When V5Pd7 (space group C2/m, monoclinic) is calculated with DFT-PBEsol, the lowest optical-branch frequency at the BZ center (negative for an imaginary mode) is 80.10 cm-1. When a neutral Zn vacancy (VZn) (8-fold site) in Y4Zn3In (space group R-3m, rhombohedral) (32-atom host supercell, chemical potentials taken from the elemental phases) is calculated with DFT-r2SCAN, the formation enthalpy is 1.64 eV. We ran DFT-r2SCAN on a (100) film of MgNi2Si2 (ca. 11 Å thick, in the ordered crystal's own setting, outermost Mg sites occupied by In) and found that its density of states within about 0.2 eV of the Fermi energy is 0.413 states/eV per atom. We ran DFT-HSE06 on SnAs (space group I4mm, tetragonal) and found that its density of states within about 0.4 eV of the Fermi energy is 0.239 states/eV per atom. We ran DFT-HSE06 on the (010) surface of Ga2Al3As4Sb (space group Imm2) (6.1 Å film) and found that its ionization potential is 5.24 eV. We ran DFT (LDA) on PtPd2Te6 (space group R-3, rhombohedral) and found that its density of states within about 0.2 eV of the Fermi energy is 0.488 states/eV per atom. We ran PET-OMat-S (machine-learned potential) on ScAuIn (space group P-62m, hexagonal) and found that its elastic constant C44 is 56.96 GPa, its VRH Poisson's ratio is 0.299, its v_L (polycrystal) is 3.922 km/s, its transverse acoustic velocity v_T in polycrystalline form is 2.099 km/s and its Debye temperature from elastic constants is 253.5 K. When La2InGe (space group Amm2, orthorhombic) is calculated with DFT-r2SCAN, the ΔH_f is -0.79 eV per atom. In experiments on undoped ScNbO4 (monoclinic wolframite-type, P2/c), the band gap is 4.8 eV (powder, UV-vis diffuse reflectance). We ran DFT (LDA) on an Y-on-Nb substitution (YNb) in wolframite-type ScNbO4 (site fraction 1/4) and found that its calculated max. energy gap near E_F is 3.329 eV and its calculated gap between the highest occupied and lowest unoccupied levels is 0.000 eV. When GaB3N4 (space group P-43m, cubic) is calculated with MACE-MPA-0+D3(BJ) (machine-learned potential), the v_L (polycrystal) is 11.15 km/s, the transverse acoustic velocity v_T in polycrystalline form is 6.589 km/s and the Debye temperature from elastic constants is 1133 K. When the Ta5Mo4 (100) surface (space group I4/mmm, tetragonal) (9.6 Å thick film) is calculated with DFT-r2SCAN, the surface energy is 3.62 J m⁻². When an Al-on-Ge substitution (AlGe) in a sheet of GeO (with 6.25% aluminum) is calculated with HISS (remark: doubtful), the electron affinity (EA) is 2.80 eV. When the MnRh2Al3 (110) surface (space group P4/mmm, tetragonal) (8.3 Å thick film) is calculated with BLYP, the E_vac − E_F is 4.16 eV. When a Sr-on-Ba substitution (SrBa) in Ba2PdCuAl6 (space group R-3m, rhombohedral) (site fraction 1/8) is calculated with r²SCAN+D3(BJ)-ATM, the density of states within about 0.4 eV of the Fermi energy is 0.267 states/eV per atom. We ran DFT-PBEsol on a N-on-O substitution (NO) (site 1 of 3) in CaSeO4 (space group Cmce, orthorhombic) (site fraction 1/16) and found that its net magnetic moment of the simulation cell (spin only) is 1 μ_B and its largest atomic spin magnetic moment is 0.584 μ_B. We ran HSE06+D3 on a sheet of NbSe2Cl2 (space group P-1, triclinic) (thickness 1 layer) and found that its electron affinity (EA) is 3.75 eV. When a C-on-B substitution (CB) in CsB3H3 (space group Fm-3m, cubic) (site fraction 1/24) is calculated with DFT-r2SCAN, the unit-cell parameter a is 9.529 Å, the mean shortest interatomic distance from the doping site is 1.086 Å and the change in cell volume per atom is -1.122 %. When Ag4Cu3 (space group I4/mmm, tetragonal) is calculated with SCAN+rVV10, the density of states within about 0.2 eV of the Fermi energy is 0.272 states/eV per atom. We ran DFT-PBEsol on BeGeAs2 (space group I-42d, tetragonal) and found that its elastic constant C33 is 130.1 GPa, its elastic constant C44 is 64.50 GPa, its VRH Poisson's ratio is 0.217, its v_L (polycrystal) is 5.480 km/s, its transverse acoustic velocity v_T in polycrystalline form is 3.295 km/s and its Debye temperature from elastic constants is 401.6 K. When the (110) surface of MgSc2Ir (space group Fm-3m) (11.7 Å film) is calculated with DFT-HSE06 (remark: doubtful: it includes the strain energy of another functional's geometry), the surface energy is 1.39 J m⁻². We ran PET-OMAD-S (machine-learned potential) on LaPt2Ga (space group P63/mmc) and found that its Voigt–Reuss–Hill shear modulus is 26.02 GPa, its VRH Young's modulus is 71.96 GPa, its elastic constant C11 is 161.2 GPa, its elastic constant C12 is 101.8 GPa, its elastic constant C13 is 72.93 GPa and its elastic constant C33 is 124.5 GPa. We ran DFT-HSE06 on P substituting for Bi in InBi (space group P4/nmm) (12.5% P) and found that its density of states within about 0.4 eV of the Fermi energy is 0.287 states/eV per atom. When a neutral Sr vacancy (VSr) (site 1 of 2) in Sr8AuP5 (space group I-4, tetragonal) (periodic cell with 28 atoms) is calculated with DFT-r2SCAN, the calculated max. energy gap near E_F is 0.914 eV and the calculated gap between the highest occupied and lowest unoccupied levels is 0.042 eV. When the RuIr (10-10) surface (space group P-3m1, trigonal) (9.4 Å thick film) is calculated with optB88-vdW (remark: doubtful: it includes the strain energy of another functional's geometry), the surface energy is 3.08 J m⁻².